Computed values

According to HSE06 hybrid DFT, Zr4RhCu (Cmmm, No. 65) (fixed Ti4RhCu cell) has a theoretical band gap of 0.0 eV. At the DD-r2SCANH level, Si2S3O (C2, No. 5) shows a theoretical band gap of 5.4 eV. According to HSE06 hybrid DFT, Ga2Al2N3As (P3m1, No. 156) ((0001) biaxial strain, ε = +3%) has a theoretical band gap of 0.0 eV. At the DD-r2SCANH level, GaAl2N3 (Imm2, No. 44) ((001) biaxial strain, ε = -1%) shows a theoretical band gap of 5.2 eV. In experiments on GaAl2N3 (alloy, P63mc), the band gap is 4.87 eV (film, optical transmittance and reflectance). According to BLYP, NiCu3In2 (P-3m1) (+2.4% biaxial strain in the (10-10) plane) has a theoretical band gap of 0.0 eV. At the HSE06 hybrid DFT level, AgY2ScC (P4/mmm, No. 123) shows a theoretical band gap of 0.0 eV. According to r2SCAN meta-GGA, V3Ru (Immm) (on the lattice of Nb3Ru) has a theoretical band gap of 0.0 eV. At the DFT-LDA level, Zr4CdGa (I422, No. 97) ([110] axis strained uniaxially by -2%) shows a theoretical band gap of 0.0 eV. According to GW (G0W0@PBE), HfSn2S5Se (Cm) (-1.5% uniaxial strain along [001]) has a theoretical band gap of 1.4 eV. At the DFT-LDA level, ZnAl2SnO6 (P-3m1, No. 164) shows a theoretical band gap of 0.0 eV. According to MS-PBEl, W4Rh (I4/m, No. 87) has a theoretical band gap of 0.0 eV. According to HSE12s, MgCd3S2Te2 (P3m1, No. 156) has a theoretical band gap of 1.0 eV.